Within rVV10, SnGeTe2 [No. 6] is found to have a cell volume per atom of 31.7 Å^3/atom.

Ge11C [No. 156] ((0001) in-plane biaxial strain of +0.8%) was studied in PET-OMat-S (machine-learned potential), where its cell volume per atom equals 22.2 Å^3/atom.

Within PBE, TiMoN2 [No. 187] ((10-10) in-plane biaxial strain of -3%) is found to have a cell volume per atom of 9.6 Å^3/atom.

CsCNS [Pnma] was studied in MACE-MPA-0 (machine-learned potential), where its cell volume per atom equals 29.2 Å^3/atom. Experiment gives CsCNS (Pnma) a volume of 26.31 Å³/atom (diffraction).

Within r²SCAN, HfZr6TiN8 [No. 10] (+1.5% [010] uniaxial strain) is found to have a cell volume per atom of 11.8 Å^3/atom.

CsNa2CuS2 [P4mm] was studied in r²SCAN, where its cell volume per atom equals 28.5 Å^3/atom.

Within PBE+D3(BJ), In3GaSe4 [No. 156] ((0001) in-plane biaxial strain of -1%) is found to have a cell volume per atom of 27.8 Å^3/atom.

Ba2TiPbO6 [No. 123] (P = 10 GPa) was studied in SevenNet-0 (machine-learned potential), where its cell volume per atom equals 13.8 Å^3/atom.

Within PET-OMat-S (machine-learned potential), FeIrNi2 [No. 164] is found to have a cell volume per atom of 12.3 Å^3/atom.

niobium phosphide [No. 109] was studied in PBE, where its cell volume per atom equals 16.0 Å^3/atom.

Within PBEsol, HfIn [No. 62] is found to have a cell volume per atom of 21.9 Å^3/atom.

Within PET-MAD-S 1.6 (machine-learned potential), Sb4N3F3 [No. 12] (P = 6 GPa) is found to have a cell volume per atom of 14.2 Å^3/atom.

Ta2Nb2VN5 [No. 12] (P = 6 GPa) was studied in PET-OMAD-S (machine-learned potential), where its cell volume per atom equals 10.0 Å^3/atom.

rock salt yttrium monoselenide (P = 1 GPa) was studied in PBEsol, where its cell volume per atom equals 22.8 Å^3/atom. In experiments on YSe (Fm-3m) at ambient pressure, the volume is 23.19 Å³/atom (diffraction).

Within PBEsol, In8P3As2Sb3 [No. 6] is found to have a cell volume per atom of 29.4 Å^3/atom.

B1 barium selenide was studied in PBE, where its cell volume per atom equals 37.1 Å^3/atom. Experiment gives it a volume of 35.94 Å³/atom (diffraction).